- VWSi4 (space group C2/m): PET-OMAD-S (machine-learned potential) arithmetic mean of the Voigt and Reuss shear moduli 153.6 GPa, Hill-averaged Young's modulus 364.9 GPa, Poisson's ratio (Voigt–Reuss–Hill average) 0.188, longitudinal sound velocity vl (polycrystalline) 7.343 km s⁻¹, aggregate shear-wave velocity VS 4.551 km s⁻¹, Debye temperature derived from elastic moduli 636.0 K
- Pd3PtGe2Si2 (space group Pm): PET-OMat-S (machine-learned potential) arithmetic mean of the Voigt and Reuss shear moduli 48.04 GPa, Hill-averaged Young's modulus 129.2 GPa, maximum phonon frequency at Γ (simulation cell) 350.3 cm-1, formation energy referenced to the Pmn21 phases of Pt2GeSi and Pd2GeSi -1.486 meV per atom
- zinc-blende silicon carbide: PET-OMAD-S (machine-learned potential) arithmetic mean of the Voigt and Reuss shear moduli 172.9 GPa, Hill-averaged Young's modulus 408.1 GPa, C11 369.9 GPa, C12 134.2 GPa, C44 223.6 GPa, Poisson's ratio (Voigt–Reuss–Hill average) 0.180; vs experiment: shear modulus 186 GPa (β), Young's modulus 450 GPa (polycrystal, CVD, average of commercial grades), C11 390 GPa (cubic), C12 142 GPa (zinc blende (3C, beta), quoted earlier experiment), C44 250 GPa (3C), Poisson's ratio 0.19 (β)
- Sn2Ge4Te3Se3 (space group Cm): SevenNet-l3i5 (machine-learned potential) arithmetic mean of the Voigt and Reuss shear moduli 12.21 GPa, Hill-averaged Young's modulus 32.33 GPa, maximum phonon frequency at Γ (simulation cell) 177.1 cm-1, formation energy referenced to the Cm phases of SnGe2Te3 and SnGe2Se3 4.933 meV per atom, Poisson's ratio (Voigt–Reuss–Hill average) 0.324, longitudinal sound velocity vl (polycrystalline) 2.876 km s⁻¹